DFT results

## epsilon-MoO$_{3}$, uniaxial strain ∥ [001]: +0.75%
rVV10 results
theoretical band gap: 1.84 eV
experiment: unstrained MoO3 (α): band gap 3.0 eV (approximate, reported values vary from 2.7 to 3.2 eV)

## Au$_{2}$AgZn (space group P4/mmm)
PET-MAD-S 1.6 (machine-learned potential) results
remark: without LO-TO splitting
highest Γ-point phonon frequency: 166 1/cm

## AgAuAl$_{2}$Se$_{4}$ (space group I$\bar{4}$)
HSE06 results
hole conductivity effective mass (directional harmonic mean): 0.445 m₀

## Fe$_{2}$Co (space group I4/mmm), 12 GPa
MEAM (force field) results
wavenumber of the lowest-lying optical phonon at the Brillouin zone centre (negative if imaginary): 279.7 1/cm

## NbPd (space group Pmma)
HSE06 results
remark: without LO-TO splitting
highest Γ-point phonon frequency: 219 1/cm

## ordered Mg$_{0.25}$Zn$_{0.75}$O (space group P$\bar{4}$3m), uniaxial strain ∥ [001]: -3%
LDA results
theoretical band gap: 1.24 eV
experiment: Mg0.25Zn0.75O (alloy, wurtzite, P63mc): band gap 3.8 eV (film, 300 K, optical absorption)

## Zr2CN (space group P4mm)
PBEsol results
cell volume per atom: 12.3 Å³ per atom

## WRh$_{2}$ (space group Cmcm)
HISS results
average DOS within approximately ±0.2 eV of the Fermi level: 0.527 states/eV per atom

## Hf2Zr4Ni3Ru3 (space group I4/mmm)
LDA results
average DOS within approximately ±0.4 eV of the Fermi level: 0.838 states/eV per atom

## ScAu4Sn (space group F-43m)
LDA (VWN) results
average DOS within approximately ±0.4 eV of the Fermi level: 0.577 states/eV per atom

## ScMo$_{5}$ (space group C2/m)
r2SCAN+D3(BJ) results
cell volume per atom: 16.0 Å³ per atom

## WSi$_{2}$ (space group P6$_{4}$22), cell parameters taken from MnSi$_{2}$
r2SCAN results
mean nearest-neighbor separation: 2.456 Å
mean W-site bond distance (CN = 10): 2.486 Å

## ordered Ti$_{0.5}$Zr$_{0.5}$ (space group P2$_{1}$/m), cell parameters taken from TiTa
PBEsol results
remark: doubtful
bulk resistivity at room temperature: 83.3 micro-ohm cm

## Nb$_{4}$Mo$_{3}$Ru (space group Pmmm)
PBEsol results
θ$_{D}$^el: 418.9 K

## MgZr$_{2}$Al (space group P4/mmm)
r2SCAN results
unit cell dimension a: 3.014 Å
lattice parameter c: 9.179 Å
density ρ: 4.654 g/cm3
mean nearest-neighbor separation: 2.955 Å

## CdI2Cl (space group C2)
LDA results
theoretical band gap: 1.43 eV

## Mo$_{5}$S$_{2}$Se$_{6}$Te$_{2}$ (space group P3m1), cell parameters taken from Hf$_{5}$S$_{2}$Se$_{6}$Te$_{2}$
rVV10 results
remark: doubtful
average DOS within approximately ±0.4 eV of the Fermi level: 0.857 states/eV per atom
DOS spin polarization near E$_{F}$: 40.32 %

## WCoPt (space group Imm2), uniaxial strain ∥ [010]: +2%
OFR2 results
cell volume per atom: 13.6 Å³ per atom

## BN (space group F$\bar{4}$3m), uniaxial strain ∥ [001]: +1%
LDA results
mean clamped-ion dielectric constant: 4.537
static refractive index n(0) averaged over directions: 2.130
birefringence (n$_{e}$ − n$_{o}$): 0.013
experiment: unstrained BN (hexagonal layered (hBN), P63/mmc): size of the birefringence 0.9 (single crystal, at 250 nm, optically negative, imaging spectroscopic ellipsometry); unstrained BN (zincblende, F-43m): electronic permittivity 4.5, refractive index 2.117 (nominally at 540-590 nm)

## Zn6In2N (space group Fm-3m)
r2SCAN+SOC results
cell volume per atom: 15.7 Å³ per atom

## CsKS (space group R$\bar{3}$m)
r2SCAN results
wavenumber of the lowest-lying optical phonon at the Brillouin zone centre (negative if imaginary): 47.48 1/cm
mean κ$_{lat}$ (T = 300 K): 0.978 W/m·K
phonon thermal conductivity κ$_{ph}$ in the plane normal to c at 300 K: 1.009 W/m·K
phonon thermal conductivity along the c-axis at 300 K: 0.917 W/m·K
κ$_{l}$,avg (300 K, no isotope scattering): 0.979 W/m·K

## Ti4Al (space group I4/m)
r2SCAN results
out-of-plane (c-axis) ρλ product: 16.10 10⁻¹⁶ Ω m²

## NbMo2In9 (space group Fmmm)
HSE12s results
theoretical band gap: 0.00 eV

## BeZnSnPbSb4 (space group I-4)
PET-OMat-S (machine-learned potential) results
wavenumber of the lowest-lying optical phonon at the Brillouin zone centre (negative if imaginary): 45.15 1/cm